Ba$_3$ZnO$_4$ (Pnma) | HSE06 | computed band gap 4.4 eV
Hg$_2$Cd$_2$ZnTe$_5$ (I$\bar{4}$m2) | HSE06 | computed band gap 0.9 eV
Cu2CdSnSe2S2 (C2) | r2SCAN+rVV10 | shear modulus 23 GPa | Young's modulus 62 GPa
Ca$_2$CdSb$_2$ (Pnma) | r2SCAN+rVV10 | shear modulus 26 GPa | Young's modulus 63 GPa
ErNbSi (P4/nmm) | r2SCAN | density 7.86 g/cm³ | energy above competing phases -35 meV/atom | states at Fermi level 0.38 per eV per atom
ordered CdTe$_{0.2}$S$_{0.8}$ (I$\bar{4}$m2), (101)-oriented surface | r2SCAN (remark: may be polar) | surface energy 0.5 J/m2
ZnNiAl$_4$O$_8$ (F$\bar{4}$3m) | r2SCAN | computed band gap 1.6 eV
NaNiAsO$_4$ (R$\bar{3}$) | r2SCAN | formation energy -1.5 eV/atom
Ti$_2$Ge (I4/mmm) | r2SCAN | density 5.72 g/cm³ | energy above competing phases 24 meV/atom | cohesive energy 5.06 eV/atom | states at Fermi level 0.68 per eV per atom
Sc$_2$IrGa$_8$ (P4/mmm), (113)-oriented surface | RPBE | adsorption energy of N by RPBE -0.17 eV
RbNaCdO$_2$ (C2/c) | r2SCAN+rVV10 | shear modulus 13 GPa | Young's modulus 37 GPa
Sr$_2$Mn$_2$O$_5$ (Pbam) | r2SCAN | bulk modulus 123 GPa
B2 ScRu (Pm$\bar{3}$m), (111)-oriented surface | r2SCAN | surface energy 2.1 J/m2
Bi$_3$TeS$_6$ (P2$_1$/m) | r2SCAN+rVV10 | shear modulus 18 GPa | Young's modulus 45 GPa
FeVTe$_3$ (P2$_1$/m) | r2SCAN+rVV10 | density 6.29 g/cm³ | energy above competing phases 65 meV/atom | cohesive energy 3.78 eV/atom | states at Fermi level 0.18 per eV per atom
Mg$_2$AuAlS$_4$ (I$\bar{4}$2m) | HSE06 | net magnetic moment 0.0 μB/atom
Mg$_2$SnGeN$_4$ (Pmn2$_1$) | HSE06 | least vertical distance from the electrons' band to the next, near its edge, in HSE06, up to 5 eV 2.00 eV
CrHf$_7$Zr$_8$O$_{32}$ (I$\bar{4}$2m) | PBE0 | formation energy -3.5 eV/atom
Ti$_5$CuSb$_2$ (I4/mcm) | r2SCAN | density 6.53 g/cm³ | energy above competing phases 17 meV/atom | cohesive energy 4.50 eV/atom | states at Fermi level 0.81 per eV per atom
Y$_6$SbSe$_4$ (Cmcm) | r2SCAN+rVV10 | density 5.81 g/cm³ | energy above competing phases 3 meV/atom | cohesive energy 5.36 eV/atom | states at Fermi level 0.53 per eV per atom
MgCdSe2 (P-4m2), gap: HSE06, wavelength: 589, thickness: 500 | r2SCAN with independent particles and HSE06's gap, at 589 nm | refractive index at 589 nm, if that lies below the direct gap 2.42 | birefringence at 589 nm, if that lies below the direct gap 0.008
rhombohedral PbZrO3 (R3m) | HSE06 | computed least direct gap 4.18 eV | computed band gap with spin-orbit coupling 3.92 eV
NiAuIn$_2$ (P$\bar{3}$m1), (01$\bar{1}$1)-oriented surface, spin-unpolarized | RPBE | surface energy 0.7 J/m2
Bi$_3$SeCl$_7$ (P3m1) | HSE06 | computed band gap 3.2 eV
Ca$_4$SnN$_4$ (P$\bar{1}$) | HSE06 | energy of the cheapest swap of two unlike atoms 2.00 eV
SrInBi2 (P4/mmm) | r2SCAN+rVV10 | mean energy of a set of vacancies 0.58 eV
NdCu₄Ag (#216) | r2SCAN+rVV10 (remark: 4f moments left out) | net magnetic moment 0.0 μB/atom
Gd$_3$YTa$_{12}$O$_{36}$ (Cm) | r2SCAN (remark: the magnetic order is undecided) | net magnetic moment 0.1 μB/atom
orthorhombic MgSiN$_2$ | an optimally tuned hybrid | computed band gap 6.4 eV; vs measured: band gap 5.6 eV (wurtzite-type superstructure, orthorhombic, powder, X-ray absorption and emission spectroscopy)
AgMgCl$_3$ (R$\bar{3}$) | a hybrid's calculation of manganese's light (HSE06 ΔSCF on r2SCAN+U's structure, scaled to measurement) | energy of Mn²⁺'s emission 1.953 eV
Sc$_2$Zr$_3$N$_4$ (P$\bar{3}$m1), isolated Ag solute atom | r2SCAN | heat of solution of Ag 2.31 eV | heat of solution of Ag at saturation 2.43 eV | change of volume by one atom of Ag -0.9 Å³
orthorhombic Cu$_3$Ge, (001)-oriented surface | PET-MAD, on structures that it relaxed and DFT didn't (remark: on (001), next to Cu) | barrier to splitting adsorbed H2S by a learned potential, which relaxed the structures 0.47 eV | transition-state energy for splitting H2S by a learned potential, which relaxed the structures -0.05 eV